First-principles data

GeSi2 (space group Cm), +2% uniaxial strain along [100]; DFT (PBEsol); calculated band gap: 0.26 eV
Mn6GaAl (space group Cmmm); DFT (PBEsol); volume: 11.9 Å³/atom
simple cubic Se (space group Pm-3m), at 4.5 GPa; DFT (PBEsol); density of states within about 0.2 eV of the Fermi level: 0.447 states/eV per atom; mean Fermi velocity: 17.03 10⁵ m/s
Cu (space group Fm-3m), +1.6% uniaxial strain along [110]; GFN1-xTB (tight binding); volume: 14.0 Å³/atom [expt.: unstrained Cu (Fm-3m): volume 11.81 Å³/atom (diffraction)]
trigonal Hg3STe2 (space group P3m1); Stillinger-Weber (force field); volume: 30.5 Å³/atom
h-tungsten(VI) oxide (space group P6/mmm); DFT (PBEsol); energy relative to the P21/c structure: 21.12 meV/atom
orthorhombic MnNbO4 (space group Cmmm); DFT (PBEsol) (remark: not the ground state); volume: 11.1 Å³/atom
trigonal Ga2AlBN4 (space group P3m1); PET-OMAD-S (machine-learned potential) (remark: without LO-TO splitting); highest zone-center phonon: 1097 cm-1
hexagonal ordered W0.5Mo0.5S2 (space group P-6m2); DFT (PBE); calculated band gap: 0.80 eV [expt.: W0.5Mo0.5S2 (alloy, P63/mmc): band gap 1.4 eV (photoluminescence at ambient conditions)]
monoclinic FeCo2Ni3 (space group P2/m), +0.5% (001) biaxial strain; EAM (force field); energy relative to the unstrained cell: 0.667 meV/atom; mean in-plane stress, positive in tension: 1.738 GPa
tetragonal SrZrO2Te (space group P4/mmm); MACE-MPA-0 (machine-learned potential); elastic constant C44: 12.15 GPa; Poisson's ratio (Hill average): 0.324
KLaRu2Se6 (space group P4/mmm); WC; magnetic moment: 0.16 μB/atom
monoclinic Sr3CdFe2O6 (space group C2/m), +1.6% (100) biaxial strain; PET-OMat-S (machine-learned potential); energy relative to the unstrained cell: 4.315 meV/atom; mean in-plane stress, positive in tension: 2.851 GPa
monoclinic ordered Mg0.25Cd0.5Hg0.25Te (space group Pm); SevenNet-0+D3(BJ) (machine-learned potential); bulk modulus: 38 GPa
rhombohedral BaZrS2 (space group R-3m), +2.25% uniaxial strain parallel to [1-100]; SevenNet-l3i5 (machine-learned potential); energy relative to the unstrained cell: 1.717 meV/atom; uniaxial stress, positive in tension: 1.043 GPa
SrAl2Si2 (space group P-3m1); DFT (PBEsol); formation energy: -0.30 eV/atom
rhombohedral MgCr4Se8 (space group R3m); MACE-MPA-0 (machine-learned potential) (remark: doubtful); shear modulus (Hill average): 21.66 GPa; Young's modulus (Hill average): 54.72 GPa; Poisson's ratio (Hill average): 0.263; longitudinal speed of sound in a polycrystal: 3.649 km/s; transverse speed of sound in a polycrystal: 2.069 km/s; elastic Debye temperature: 245.1 K
orthorhombic ordered Zn0.4Hg0.6Se0.2Te0.8 (space group Imm2); r2SCAN meta-GGA; formation energy: -0.34 eV/atom
tetragonal ordered Hf0.5Zr0.5O2 (space group P-4m2), -3% (100) biaxial strain; DFT (PBEsol); volume: 10.6 Å³/atom
monoclinic ordered Ge0.75Si1.25C (space group Pm); MS2; volume: 13.4 Å³/atom
rhombohedral zinc silicon nitride (space group R3m); PET-OMat-S (machine-learned potential); shear modulus (Hill average): 91.35 GPa; Young's modulus (Hill average): 230.5 GPa; elastic constant C11: 304.3 GPa; elastic constant C12: 100.2 GPa; elastic constant C13: 76.25 GPa; elastic constant C33: 335.9 GPa
cubic Li3Ga (space group Fm-3m); PET-OMat-S (machine-learned potential); volume: 16.0 Å³/atom
monoclinic Sr2ZrCAs4 (space group C2/m); DFT (PBE); volume: 21.7 Å³/atom
SD-Li2PNO2; HSE06@PBE; calculated smallest direct gap: 7.463 eV
monoclinic ordered In0.5Ga0.5AlSe3 (space group Cm); MACE-MPA-0 (machine-learned potential); shear modulus (Hill average): 15.15 GPa; Young's modulus (Hill average): 37.15 GPa; Poisson's ratio (Hill average): 0.226; longitudinal speed of sound in a polycrystal: 3.253 km/s; transverse speed of sound in a polycrystal: 1.936 km/s; elastic Debye temperature: 207.1 K
hexagonal BeAl (space group P-6m2), under an applied pressure of 6 GPa; r2SCAN meta-GGA; density of states within about 0.2 eV of the Fermi level: 0.364 states/eV per atom; mean Fermi velocity: 12.36 10⁵ m/s
monoclinic ordered ZnSi0.5Ge0.5N2 (space group Pc); DFT (PBEsol); volume: 10.8 Å³/atom
Ti2W3 (space group C2/m); DFT (PBE); volume: 16.2 Å³/atom
trigonal Ge2Si9C (space group P3m1); PET-MAD-S 1.6 (machine-learned potential); bulk modulus: 93 GPa
TlNbSi2 (space group P63mc); PET-MAD-S 1.6 (machine-learned potential); lowest optical phonon at the zone centre (negative if imaginary): -49.86 cm⁻¹
monoclinic SnWO5 (space group Pm), uniaxial [100] strain of +2.4%, laterally clamped; DFT (PBEsol); calculated smallest direct gap: 1.478 eV
trigonal HfMoN2 (space group P-3m1), -1.6% (11-20) biaxial strain; r2SCAN meta-GGA; density of states within about 0.2 eV of the Fermi level: 0.297 states/eV per atom; mean Fermi velocity: 3.812 10⁵ m/s; energy relative to the unstrained cell: 11.83 meV/atom; mean in-plane stress, positive in tension: -10.97 GPa